DFT results

With r2SCAN+rVV10, we obtain for AgBiSe2 in I41/amd a volume of 24.6 Å³ per atom. In experiments on AgBiSe2 (R-3m), the volume is 24.77 Å³/atom (diffraction).

Calculations on monoclinic Hg2Ge2O5 in C2 with HSE06 yield a static dielectric constant of 6.1.

With BEEF-vdW, we obtain for orthorhombic strontium tellurite in Ama2 a volume of 17.6 Å³ per atom. Experimentally, SrTeO3 (C2) has a volume of 17.89 Å³/atom (295 K, diffraction).

Calculations on trigonal LaAlNb2O8 in P-3m1 with r2SCAN yield a highest vibration at Γ, without the longitudinal shift of 946 cm⁻¹.

Calculations on tetragonal W4CrSiB2 in I4/mcm (wavelength: 633, thickness: 10) with PBEsol yield a least plasma energy over polarisations of 4.59 eV, a ratio of the second-greatest to the greatest of the three principal plasma energies of 0.92, a reflectance at 633 nm of 65 %, a plasmonic quality −ε1/ε2 at 633 nm of 0.64, a lightness L* of 77 and a redness a* of 8.

With r2SCAN+rVV10, we obtain for rhombohedral CaCu4P2 in R-3m a net magnetic moment of 0.00 μB per atom.

Calculations on Li2CoIn in I-4m2 with r2SCAN yield a volume of 15.6 Å³ per atom.

Calculations on tetragonal MgBeSe2 in I-42d with HSE06 yield a calculated least direct gap of 3.62 eV.